{"formula": "Be3CdS3Se", "sg": "R3m", "case": "(11-20) surface, 5.4 Å film", "xc": "HSE03", "IP [eV]": 6.30}
{"formula": "α-germanium monoselenide", "case": "nanosheet, 2 layers", "measured": "GeSe (orthorhombic (GeS-type, Pnma)): ionisation energy = 5.47 eV (photoemission)", "xc": "optB88-vdW", "IP [eV]": 4.75}
{"formula": "YSc2AlN4", "sg": "R3m", "case": "(11-20) surface, 4.8 Å film", "xc": "PBE", "IP [eV]": 3.54}
{"formula": "ordered W0.5Mo0.5Se2", "sg": "Pmma, #51", "case": "nanosheet, 3 layers", "xc": "PBE", "IP [eV]": 4.89}